Computed values

Calculations on CsBe4P3 (P4/mmm) (at 16 GPa) with r2SCAN yield a V/N of 14.1 Å^3/atom.
With HISS, we obtain for VNb5 (Cmmm) (at 7.5 GPa) (remark: doubtful: it relaxed to a cell whose proportions differ from the given one's by over 8%) a V/N of 16.5 Å^3/atom.
With vdW-DF2, we obtain for Nb3S2 (I4/mmm) a V/N of 19.7 Å^3/atom.
With optB88-vdW, we obtain for Ge$_3$Sn$_2$S$_3$Se$_2$ (R3m) (at p = 2 GPa) a V/N of 23.6 Å^3/atom.
Calculations on Cd$_2$SnGeBr$_8$ (P$\bar{1}$) with vdW-DF2 yield a V/N of 33.8 Å^3/atom.
With PBEsol, we obtain for Ta3Ir (Pm-3n) a V/N of 16.7 Å^3/atom.
With PBEsol, we obtain for SrTe (P63/mmc) a V/N of 36.7 Å^3/atom.
Calculations on Ta$_2$Pb (I4/mmm) with r2SCAN+SOC yield a V/N of 19.7 Å^3/atom.
With rVV10, we obtain for MnSeTe (P3m1) a V/N of 23.9 Å^3/atom.
With r2SCAN, we obtain for Rh$_2$Pd$_3$ (I4/mmm) a V/N of 14.4 Å^3/atom.
With revTPSS, we obtain for GaAl3Sb3As (Pmm2) a V/N of 27.7 Å^3/atom.
With r2SCAN-L, we obtain for full-Heusler MnCo$_2$Al (-0.8% equibiaxial strain in (001)) a V/N of 11.3 Å^3/atom.
With r2SCAN, we obtain for PdIn (P2$_1$3) a V/N of 17.9 Å^3/atom.
With LDA, we obtain for Al$_5$P$_4$Sb (R3m) a V/N of 21.5 Å^3/atom.
Calculations on ScInAl$_2$N$_4$ (R$\bar{3}$m) (at p = 5 GPa) with PBEsol yield a V/N of 9.9 Å^3/atom.
With PBEsol+D3, we obtain for Ba$_3$MgO$_4$ (Cmmm) a V/N of 18.1 Å^3/atom.
With SevenNet-0 (machine-learned potential), we obtain for CdGaSbTe (R3m) (+0.75% equibiaxial strain in (0001)) a V/N of 33.7 Å^3/atom.
Calculations on InGa3P3As (R3m) with PBEsol yield a V/N of 22.0 Å^3/atom.
Calculations on Zn$_2$InPN$_4$ (I$\bar{4}$) with r2SCAN+rVV10 yield a V/N of 11.5 Å^3/atom.
With HSE06, we obtain for Au$_2$In$_2$SnSb (P$\bar{4}$m2) a V/N of 24.8 Å^3/atom.
With rVV10, we obtain for iodyl fluoride (Cc) (+2% equibiaxial strain in (010)) a V/N of 16.3 Å^3/atom.
Calculations on Cs$_2$NaLiSe$_2$ (P$\bar{4}$m2) with r2SCAN yield a V/N of 31.7 Å^3/atom.
With HSE06, we obtain for VB$_4$ (Immm) a V/N of 7.7 Å^3/atom.
Calculations on 1T-HfS2 (P-3m1) (+1% biaxial strain in the (0001) plane) with HSE06+D3(BJ) yield a V/N of 21.3 Å^3/atom.
With HSE06, we obtain for K2NiF4-type rubidium tetrafluorozincate a V/N of 17.1 Å^3/atom.
Calculations on CsScSSe (R3m) with LDA yield a V/N of 25.5 Å^3/atom.
With LDA, we obtain for L12 PtNi3 (Pm-3m) a V/N of 11.3 Å^3/atom.
With LDA, we obtain for periclase (magnesium oxide) (+2% [001] uniaxial strain) a V/N of 9.1 Å^3/atom. In the lab, unstrained MgO (Fm-3m) shows a volume of 9.44 Å³/atom (diffraction).
With PET-OMAD-S (machine-learned potential), we obtain for NaBC (P63/mmc) a V/N of 9.5 Å^3/atom.
Calculations on Ba$_3$Lu$_2$S$_6$ (I4/mmm) with PBEsol yield a V/N of 28.2 Å^3/atom.
Calculations on TiSi2-type RuAl$_2$ (+1% equibiaxial strain in (100)) with rev-vdW-DF2 yield a V/N of 14.2 Å^3/atom.
With TM, we obtain for BaPtIn$_3$ (I4mm) a V/N of 26.2 Å^3/atom.